DFT results

With PBE, we obtain for HfO2 (Pca21, #29) a theoretical density of 10.35 g/cm3, an average nearest-neighbor distance of 2.068 Å, a lattice parameter along the a axis of 5.268 Å, a unit-cell parameter b of 5.048 Å, a unit cell dimension c of 5.079 Å and an average Hf-site bond length (7 nearest neighbors) of 2.156 Å. As measured, HfO2 (phase not stated) has a density of 10.108 g/cm³ (X-ray diffraction). Calculations on Pd3Co3GeSi2 (P-6, #174) with PBEsol yield a theoretical density of 9.197 g/cm3, an average nearest-neighbor distance of 2.353 Å, a lattice parameter along the a axis of 6.027 Å, a unit cell dimension c of 3.586 Å and an average Co-site bond length (4 nearest neighbors) of 2.322 Å. Calculations on Au (Fm-3m, #225) (under biaxial strain of +1.5% in the (001) plane) with PBE yield a theoretical density of 18.19 g/cm3, an average nearest-neighbor distance of 2.921 Å, a shortest center-to-vertex distance in the Au coordination polyhedron of 2.921 Å, a d_max from Au to its first coordination shell of 2.983 Å and a perpendicular strain ε⊥ along the (001) normal of -2.731 %. As measured, unstrained Au (Fm-3m) has a density of 19.3 g/cm³ (pure). With PBE, we obtain for YGaN2 (P3m1, #156) a theoretical density of 5.117 g/cm3, an average nearest-neighbor distance of 2.044 Å, a lattice parameter along the a axis of 3.561 Å, a unit cell dimension c of 5.517 Å and an average Y-site bond length (4 nearest neighbors) of 2.216 Å. With LDA, we obtain for AgMg (Pm-3m, #221) a theoretical density of 6.456 g/cm3, an average nearest-neighbor distance of 2.805 Å, a lattice parameter along the a axis of 3.239 Å and an average Mg-site bond length (8 nearest neighbors) of 2.805 Å. In experiments on it, the density is 6.033 g/cm³ (beta', single crystal, 300 K) and a = 3.32 Å (B2). Calculations on H4MnO2Cl2 (C2/m, #12) with PBEsol (remark: not the ground state) yield a theoretical density of 2.327 g/cm3, an average nearest-neighbor distance of 1.367 Å, a lattice parameter along the a axis of 7.573 Å, a unit-cell parameter b of 8.505 Å, a unit cell dimension c of 3.664 Å and a conventional unit-cell parameter β of 101.8 °. Experimentally, it has a density of 2.272 g/cm³ (pycnometry) and a = 7.406, b = 8.803, c = 3.688 Å (298 K, X-ray powder diffraction, on the paper's own axes). Calculations on L21 CrCo2Al (under biaxial strain of +1.6% in the (001) plane) with PBEsol yield a theoretical density of 7.219 g/cm3, an average nearest-neighbor distance of 2.451 Å, a shortest center-to-vertex distance in the Co coordination polyhedron of 2.451 Å, a d_max from Co to its first coordination shell of 2.451 Å and a perpendicular strain ε⊥ along the (001) normal of -2.009 %. With PBE+D3(BJ), we obtain for ZnGeO3 (R3m, #160) a theoretical density of 5.204 g/cm3, an average nearest-neighbor distance of 1.932 Å, a lattice parameter along the a axis of 3.106 Å, a unit cell dimension c of 21.31 Å and an average Ge-site bond length (6 nearest neighbors) of 2.011 Å. With PBE, we obtain for W3Ni2 (I4/mmm) a theoretical density of 15.85 g/cm3, an average nearest-neighbor distance of 2.589 Å, a lattice parameter along the a axis of 3.155 Å, a unit cell dimension c of 14.09 Å and an average W-site bond length (12 nearest neighbors) of 2.796 Å. Calculations on GeO2 (C2221, #20) with PBEsol yield a theoretical density of 3.543 g/cm3, a lattice parameter along the a axis of 5.011 Å and a unit cell dimension c of 8.647 Å. As measured, GeO2 (tetragonal, P42/mnm) has a density of 6.239 g/cm³ (298 K). Calculations on ordered Cd0.25Zn0.75Te (P-43m, #215) with PBEsol yield a theoretical density of 5.765 g/cm3, an average nearest-neighbor distance of 2.660 Å, a lattice parameter along the a axis of 6.179 Å and an average Te-site bond length (4 nearest neighbors) of 2.677 Å. With r2SCAN, we obtain for cubic perovskite CsCdF3 (Pm-3m) (-2% biaxial strain in the (001) plane) a theoretical density of 5.706 g/cm3, an average nearest-neighbor distance of 2.396 Å, a shortest center-to-vertex distance in the Cd coordination polyhedron of 2.199 Å, a d_max from Cd to its first coordination shell of 2.274 Å and a perpendicular strain ε⊥ along the (001) normal of 1.364 %. Experimentally, unstrained CsCdF3 (perovskite (cubic), Pm-3m) has a density of 5.639 g/cm³ (298 K, X-ray).